[r2SCAN meta-GGA] rubidium tantalum niobium oxide Rb2TaNbO6 (Pmm2), at 20 GPa: volume = 12.1 Å³ per atom
[PET-OMat-S (machine-learned potential)] Sr2NbZrO6 (P4/mmm), at 10 GPa: volume = 13.4 Å³ per atom
[PET-OMat-S+D3(BJ) (machine-learned potential)] magnesia (F-43m): volume = 12.0 Å³ per atom; vs measured: MgO (Fm-3m): volume 9.44 Å³/atom (diffraction)
[DFT (PBEsol)] zinc aluminate spinel, +2.4% biaxial strain in the (001) plane: volume = 9.7 Å³ per atom; vs measured: unstrained ZnAl2O4 (Fd-3m): volume 9.44 Å³/atom (diffraction)
[MACE-MPA-0 (machine-learned potential)] potassium scandium zirconium oxide KScZr2O6 (Amm2), at 4 GPa: volume = 14.3 Å³ per atom
[DFT-LDA] 24R-silicon carbide, at 3 GPa: volume = 10.1 Å³ per atom; vs measured: SiC (24-layer polytype, R3m) at ambient pressure: volume 10.37 Å³/atom (diffraction)
[SevenNet-0 (machine-learned potential)] tantalum niobium chromium nitride Ta2NbCrN4 (P3m1), -2.25% biaxial strain in the (11-20) plane (remark: doubtful: it relaxed to a cell whose proportions differ from the given one's by over 8%): volume = 11.9 Å³ per atom
[r2SCAN meta-GGA] GeSb2Se4 (I-4m2): volume = 26.1 Å³ per atom
[SevenNet-0 (machine-learned potential)] K2Li2Ta3NbO12 (R3): volume = 12.8 Å³ per atom
[DFT-LDA] Pb3S2Se (I4/mmm): volume = 25.3 Å³ per atom
[DFT (PBEsol)] ErNi4Ag (F-43m), -1% biaxial strain in the (001) plane: volume = 13.3 Å³ per atom
[MACE-MPA-0 (machine-learned potential)] magnesium cadmium zinc oxide MgCd3Zn4O8 (Pm), +1.5% uniaxial strain along [001]: volume = 14.1 Å³ per atom
[GFN1-xTB (tight binding)] R8 Si (R-3): volume = 19.9 Å³ per atom; vs measured: Si (Fd-3m): volume 20.02 Å³/atom (diffraction)
[PBEsol+D3(BJ)] Ga2TeSe (R3m): volume = 26.1 Å³ per atom
[RPBE] GaBSb2 (P3m1): volume = 24.4 Å³ per atom
[DFT (PBEsol)] zirconium rhodium aluminum arsenide Zr2Rh4AlAs (R-3m): volume = 15.6 Å³ per atom
[DFT (PBEsol)] B3N2P (Cm), -2.4% uniaxial strain along [010]: volume = 7.5 Å³ per atom
[BLYP+D3] magnesium mercury sulfide MgHg5S6 (P3m1): volume = 25.8 Å³ per atom
[PET-MAD-S 1.6 (machine-learned potential)] Heusler LuCu2In (Fm-3m), at 5 GPa: volume = 16.3 Å³ per atom; vs measured: LuCu2In (Fm-3m) at ambient pressure: volume 17.24 Å³/atom (diffraction)
[r2SCAN meta-GGA] Ti3Mo3C2N4 (P-3m1): volume = 10.2 Å³ per atom
[SevenNet-l3i5 (machine-learned potential)] PdTiN2 (P63/mmc) (remark: doubtful: it relaxed to a cell whose proportions differ from the given one's by over 8%): volume = 10.6 Å³ per atom
[LAK] alpha-titanium: volume = 18.0 Å³ per atom; vs measured: volume 17.64 Å³/atom (diffraction)
[PBE+rVV10L] NbP (P-6m2): volume = 15.9 Å³ per atom
[DFT-LDA] hafnium titanium tantalum nitride HfTiTaN3 (P-3m1), +0.75% biaxial strain in the (0001) plane: volume = 10.3 Å³ per atom
[DFT-LDA] lanthanum bismuth aluminum oxide La2BiAlO6 (C2/m): volume = 13.3 Å³ per atom
[CHGNet 0.3.0 (machine-learned potential)] Al2BAs3 (P3m1): volume = 19.8 Å³ per atom
[DFT (PBEsol)] FePtNi6 (Cmcm), +1.5% biaxial strain in the (010) plane: volume = 11.4 Å³ per atom
[DFT (PBEsol)] indium aluminum antimonide InAl5Sb6 (C222), +1.2% uniaxial strain along [100]: volume = 30.2 Å³ per atom
[PET-OMat-S (machine-learned potential)] tungsten titanium carbide WTi4C5 (R-3m), -2.25% biaxial strain in the (0001) plane: volume = 9.9 Å³ per atom
[rev-vdW-DF2] bismuth iron aluminum oxide Bi2FeAlO6 (Pmm2), -1% biaxial strain in the (001) plane (remark: not the ground state): volume = 12.7 Å³ per atom
[SevenNet-0 (machine-learned potential)] potassium bismuth hafnium oxide KBiHf2O6 (Amm2): volume = 14.4 Å³ per atom
[PBEsol+D3(BJ)] AlBP2 (P-6m2), at 3 GPa: volume = 13.7 Å³ per atom